r2SCANh predicts that AgNa<sub>3</sub>S<sub>2</sub> in No. 72 has a calculated E<sub>g</sub> (direct) of 3.57 eV, a calculated density of 2.89 g/cm^3 and an energy above the convex hull of competing phases of -17 meV per atom.
As measured, PbTl4Te3 (I4/mcm) has a band gap of 0.19 eV (tetragonal, single crystal, ellipsometry / UV-vis diffuse reflectance). DFT-PBE gives PbTl<sub>4</sub>Te<sub>3</sub> in No. 140 a calculated E<sub>g</sub> (direct) of 0.14 eV.
DFT-HSE06 predicts that Cd<sub>3</sub>Tl<sub>2</sub>Se<sub>4</sub> in No. 115 has a calculated E<sub>g</sub> (direct) of 2.21 eV.
DFT-HSE06 gives K<sub>3</sub>PdC<sub>3</sub>N<sub>3</sub> in No. 189 a calculated E<sub>g</sub> (direct) of 2.92 eV.
DFT-HSE06 predicts that PdB<sub>2</sub>S<sub>4</sub> in No. 136 has a calculated E<sub>g</sub> (direct) of 1.94 eV.
DFT-HSE06 gives cubic ZrZnF<sub>6</sub> a calculated E<sub>g</sub> (direct) of 8.69 eV.
DFT-HSE06 gives Th<sub>2</sub>BaRaO<sub>6</sub> in No. 31 a calculated E<sub>g</sub> (direct) of 5.26 eV, a calculated density of 8.31 g/cm^3 and an energy above the convex hull of competing phases of 8 meV per atom.
DFT-HSE06 predicts that AgHg2O2F in C2/m has a calculated E<sub>g</sub> (direct) of 1.36 eV.
DFT-HSE06 gives CsLaCdTe3 in R3m a calculated E<sub>g</sub> (direct) of 2.02 eV.
DFT-HSE06 predicts that Li2ZnH4 in Fd-3m has a calculated E<sub>g</sub> (direct) of 4.42 eV.
r2SCAN+rVV10 gives Au<sub>3</sub>FeCl<sub>6</sub> in No. 148 a calculated E<sub>g</sub> (direct) of 0.23 eV.
DFT-HSE06 predicts that CuBiSe<sub>2</sub> in No. 156 has a calculated E<sub>g</sub> (direct) of 0.80 eV.
r2SCANh gives BeSr<sub>2</sub>H<sub>6</sub> in No. 225 a calculated E<sub>g</sub> (direct) of 2.92 eV and a calculated density of 3.30 g/cm^3.
DFT-HSE06 predicts that AlYF<sub>6</sub> in No. 148 has a calculated E<sub>g</sub> (direct) of 9.87 eV.
DFT-HSE06 predicts that Cs3O(CN) in R3c has a calculated E<sub>g</sub> (direct) of 2.25 eV.
DFT-r2SCAN gives MgReH8 in Cm a calculated E<sub>g</sub> (direct) of 3.37 eV.